Simulation summary

[DFT (LDA)] rock-salt lead monoselenide [Fm-3m]: energy of formation = -0.52 eV/atom; vs lab value: formation enthalpy -99.2 kJ/mol, or -0.514 eV per atom (give or take 0.031, by oxide-melt solution calorimetry)
[PET-OMat-S (machine-learned potential)] Ni2PdFe [Pmm2]: energy of formation = -0.06 eV/atom
[SevenNet-l3i5 (machine-learned potential)] PbSi11 [P3m1]: energy of formation = 0.14 eV/atom
[DFT (LDA)] Ti3NbSi8 [Amm2]: energy of formation = -0.64 eV/atom
[PBE+D3(BJ)] MnAg2SiO4 [P-3m1]: energy of formation = -1.43 eV/atom
[PET-OMat-S (machine-learned potential)] Al4TeSeS2 [Pm]: energy of formation = -0.62 eV/atom
[SevenNet-l3i5 (machine-learned potential)] ordered Al0.5Ga0.5Sb [P4/mmm]: energy of formation = 0.02 eV/atom
[DFT-PBEsol] GaFe3B [Pm-3m], spin-polarized, FM: energy of formation = -0.07 eV/atom
[rVV10] Sn4Pt [Ccce] (remark: doubtful: it includes the strain energy of another functional's geometry): energy of formation = -0.21 eV/atom
[MACE-MPA-0 (machine-learned potential)] LuTaO4 [P21]: energy of formation = -3.42 eV/atom
[DFT-PBEsol] MgCu4O5 [I-4m2]: energy of formation = -0.90 eV/atom
[DFT-r2SCAN] Zr6PtZn [Pm-3] (remark: doubtful: it includes the strain energy of another functional's geometry): energy of formation = -0.35 eV/atom